First-principles data

According to PBEsol, Ta(U) in UNCl (uranium nitride chloride) in #129 (1/8 substitution) (remark: doubtful) has a density of states within about 0.4 eV of the Fermi energy of 1.513 states/eV per atom and an electron spin polarization in an energy window around E_F of 91.38 %. According to MACE-MPA-0 (machine-learned potential), S(Te)× (site 1 of 3) in CdZn₃STe₃ in #6 (relative to the pure elements, supercell of 32 atoms) has a formation energy E_f of -0.26 eV. According to r2SCAN, the (10-10) surface of Ba2SrS3 in P-3m1 (11.4 Å film) has an IP of 3.79 eV. At the PET-MAD-S 1.6 (machine-learned potential) level, the (100) surface plane of Mg₅Zn₄ intermetallic in #139 (film 17.5 angstroms in thickness) shows an E_surf of 0.79 J m-2. At the r2SCAN level, hcp Ru in P63/mmc shows a volume of 13.5 Å^3/atom. In the lab, Ru (P63/mmc) shows a volume of 13.57 Å³/atom (diffraction). At the PBEsol level, the (010) surface of Sr2ScZrO6 in P21/c (8.7 Å film) shows a WF of 6.29 eV. At the LDA+SOC level, P substituting for Ge (site 14 of 14) in SnGe7 in Pm (7.14% P) shows a density of states within about 0.4 eV of the Fermi energy of 0.204 states/eV per atom. At the r2SCAN level, a (110) film of Sc2PtPd (about 9 Å thick, with Ni for the outermost Pd) shows a density of states within about 0.2 eV of the Fermi energy of 0.548 states/eV per atom.